First-principles data

Q: What does DFT (PBEsol) give for ZnHgMgSe3 in P3m1 (biaxially strained by -2% in the (11-20) plane)?
A: The lowest optical phonon at the zone centre (negative if imaginary) is 24.35 cm⁻¹.

Q: What does PET-OMAD-S+D3(BJ) (machine-learned potential) give for Al7As6Sb in R3m?
A: The lowest optical phonon at the zone centre (negative if imaginary) is 34.59 cm⁻¹, the mean lattice thermal conductivity at 300 K is 26.77 W/(m K), the lattice thermal conductivity across the c axis at 300 K is 30.32 W/(m K), the lattice thermal conductivity along the c axis at 300 K is 19.66 W/(m K) and the mean lattice thermal conductivity at 300 K with a single isotope of each element is 26.89 W/(m K).

Q: What does PET-OMat-S+D3(BJ) (machine-learned potential) give for HgBa2O3 in R-3m?
A: The lowest optical phonon at the zone centre (negative if imaginary) is 48.46 cm⁻¹.

Task: estimate the DFT (r2SCAN) result for BiGd2O2 in I4/mmm (uniaxially strained by +0.5% along [001]).
Answer: lowest optical phonon at the zone centre (negative if imaginary) 54.14 cm⁻¹

Task: estimate the GFN1-xTB (tight binding) result for In6NP4As in R3 (biaxially strained by +1% in the (0001) plane).
Answer: lowest optical phonon at the zone centre (negative if imaginary) 42.76 cm⁻¹

Task: estimate the DFT (r2SCAN) result for SnMg2Cs2Te4 in C2/m.
Answer: lowest optical phonon at the zone centre (negative if imaginary) 18.07 cm⁻¹, mean electronic relative permittivity 6.156 and long-wavelength refractive index (mean over directions) 2.481

Task: estimate the DFT (r2SCAN) result for Zn3Sr2BaO6 in C2 (at a pressure of 6 GPa).
Answer: lowest optical phonon at the zone centre (negative if imaginary) 64.37 cm⁻¹, mean electronic relative permittivity 3.749 and long-wavelength refractive index (mean over directions) 1.936

Task: estimate the AM05 result for hexagonal-diamond germanium in P6_3/mmc ((11-20) biaxial strain, ε∥ = +2.4%, ε⊥ = 0).
Answer: lowest optical phonon at the zone centre (negative if imaginary) 56.96 cm⁻¹

Q: What does DFT (PBEsol) give for ZnCdMgSe3 in Cm?
A: The lowest optical phonon at the zone centre (negative if imaginary) is 49.61 cm⁻¹.

Task: estimate the DFT (PBEsol) result for Ta2HfSi3C6 in P3m1.
Answer: lowest optical phonon at the zone centre (negative if imaginary) 31.11 cm⁻¹

Q: What does DFT (PBEsol) give for MgZn2Se3 in I-4m2 (-1% biaxial strain in the (001) plane)?
A: The lowest optical phonon at the zone centre (negative if imaginary) is 49.35 cm⁻¹, the mean lattice thermal conductivity at 300 K is 11.74 W/(m K), the lattice thermal conductivity across the c axis at 300 K is 13.13 W/(m K) and the mean lattice thermal conductivity at 300 K with a single isotope of each element is 12.23 W/(m K).
As measured, unstrained MgZn2Se3 (alloy, P63mc) has a thermal conductivity of 2.287 W/(m K) (295 K, photopyroelectric calorimetry).

Task: estimate the CHGNet 0.3.0 (machine-learned potential) result for SnCSi in Imm2 (-1.2% biaxial strain in the (001) plane).
Answer: lowest optical phonon at the zone centre (negative if imaginary) 69.11 cm⁻¹

Task: estimate the DFT (r2SCAN) result for WTi3N2 in Imma.
Answer: lowest optical phonon at the zone centre (negative if imaginary) -48.92 cm⁻¹

Task: estimate the DFT (r2SCAN) result for TaNbMo6 in P4/mmm (-1% biaxial strain in the (100) plane).
Answer: lowest optical phonon at the zone centre (negative if imaginary) 130.1 cm⁻¹

Task: estimate the DFT (PBEsol) result for Ni2CoFe3Ge2 in Fmmm.
Answer: lowest optical phonon at the zone centre (negative if imaginary) 45.80 cm⁻¹

Task: estimate the SevenNet-0 (machine-learned potential) result for Al7As4Sb3 in R3m (constrained to the Al7P4Sb3 lattice).
Answer: lowest optical phonon at the zone centre (negative if imaginary) 23.14 cm⁻¹

Task: estimate the DFT (PBEsol) result for ZnGeTeO6 in P312.
Answer: lowest optical phonon at the zone centre (negative if imaginary) 128.8 cm⁻¹, mean electronic relative permittivity 4.380, long-wavelength refractive index (mean over directions) 2.093 and birefringence (extraordinary less ordinary index) -0.166

Task: estimate the DFT (PBEsol) result for SrCuBiSe3 in P21/m.
Answer: lowest optical phonon at the zone centre (negative if imaginary) 35.86 cm⁻¹

Q: What does HSE12 give for PdAl2 in Fm-3m?
A: The lowest optical phonon at the zone centre (negative if imaginary) is 237.9 cm⁻¹.

Q: What does PET-OMAD-S (machine-learned potential) give for ordered Cd0.5Hg0.5Se in P-4m2 (at a pressure of 8 GPa)?
A: The lowest optical phonon at the zone centre (negative if imaginary) is -31.57 cm⁻¹.

Q: What does DFT (r2SCAN) give for K3H2F in Immm (at 1.5 GPa)?
A: The lowest optical phonon at the zone centre (negative if imaginary) is 104.6 cm⁻¹, the mean electronic relative permittivity is 2.387 and the long-wavelength refractive index (mean over directions) is 1.545.

Q: What does EAM (force field) give for Ag2Cu3Ni in P-3m1 (uniaxially strained by -1% along [0001])?
A: The lowest optical phonon at the zone centre (negative if imaginary) is 44.43 cm⁻¹.

Task: estimate the SevenNet-0+D3(BJ) (machine-learned potential) result for NbNaS3 in R-3.
Answer: lowest optical phonon at the zone centre (negative if imaginary) 66.26 cm⁻¹

Q: What does hybrid DFT (HSE06) give for Sc2Se3 in Pnma (+4.5% biaxial strain in the (001) plane)?
A: The lowest optical phonon at the zone centre (negative if imaginary) is 41.36 cm⁻¹.